First-principles data

tetragonal YPd2P2 [P4/nmm] by rSCAN (remark: doubtful: it includes the strain energy of another functional's geometry) → formation energy -0.95 eV per atom
hexagonal Na2AgAuS2 [P-6m2] by hybrid DFT (HSE06) → formation energy -0.62 eV per atom
orthorhombic NbMoRu2Co4 [Cmmm] by DFT (PBEsol) → formation energy -0.11 eV per atom
orthorhombic W3BC3 [Imm2] by r2SCAN+SOC (remark: doubtful: it includes the strain energy of another functional's geometry) → formation energy 0.80 eV per atom
orthorhombic Sr3Cd2O5 [Immm] by DFT (PBEsol) → formation energy -2.00 eV per atom
monoclinic ZnFe2Se4 [C2/m] by hybrid DFT (HSE06) (remark: doubtful) → formation energy -0.39 eV per atom
Cu2AgIn4 [R-3m] by MACE-MPA-0 (machine-learned potential) → formation energy 0.02 eV per atom
normal spinel magnesium orthostannate by DFT (r2SCAN) → formation energy -2.52 eV per atom
orthorhombic CdH2F4 [Fddd] by DFT (LDA) (remark: doubtful: it includes the strain energy of another functional's geometry) → formation energy -2.06 eV per atom
trigonal TiMoTaC3 [P3m1] by DFT (r2SCAN) → formation energy -0.60 eV per atom
Ti2Si2O7 [C2/m] by MACE-MPA-0 (machine-learned potential) → formation energy -2.92 eV per atom
tetragonal PbGeSi4N8 [I-4] by BEEF-vdW → formation energy -0.37 eV per atom
Ba2AgAuIn [Pmmn] by DFT (LDA) (remark: doubtful: it includes the strain energy of another functional's geometry) → formation energy -0.51 eV per atom
trigonal SnGe3 [P3m1] by DFT (PBEsol) → formation energy 0.08 eV per atom
rhombohedral Y6MoO12 [R-3] by rMS-RPBEl (remark: doubtful: it includes the strain energy of another functional's geometry) → formation energy -3.16 eV per atom
monoclinic ZnCdHg3S2Te3 [Pm] by DFT (r2SCAN) → formation energy -0.36 eV per atom
tetragonal Fe2CoB2 [P4/mbm] by DFT (PBEsol) → formation energy -0.34 eV per atom
1T-SnSe2 [P-3m1] by rVV10 → formation energy -0.30 eV per atom [measured: formation enthalpy -121.34 kJ/mol]
monoclinic Co2Ag2Rh3 [Cm] by DFT (PBEsol) → formation energy 0.23 eV per atom
tetragonal SnCdSe2 [P4/mmm] by DFT (PBEsol) → formation energy -0.45 eV per atom
monoclinic RbNaZnO2 [C2/c] by hybrid DFT (HSE06) → formation energy -1.38 eV per atom
cubic Fe3As [Pm-3m] by SOGGA → formation energy -0.04 eV per atom
CdAs2 [Pna21] by MACE-MPA-0 (machine-learned potential) → formation energy -0.08 eV per atom [measured: CdAs2 (I4122): formation enthalpy -23.4 kJ/mol (emf of a molten-salt cell)]
triclinic C12H4N2Te2 [P-1] by rVV10 → formation energy 0.28 eV per atom